Computed values

Crystal & Space group & Method & Remark & Volume [Å³/atom] & lab value \\
\hline
Zr2CoGa & P21/m & PET-OMat-S (machine-learned potential) & - & 18.0 & - \\
AgNi₂Sb₄ & C2/m, no. 12 & hybrid DFT (HSE06) & doubtful: it relaxed to a cell whose proportions differ from the given one's by over 8% & 22.1 & - \\
Cd₂ZnPbSSe₃ & Pm, no. 6 & DFT (PBEsol) & - & 27.1 & - \\
Ca₂NH & Fd3̄m, no. 227 & MS2 & - & 15.8 & volume = 16.28 Å³/atom (293 K, diffraction) \\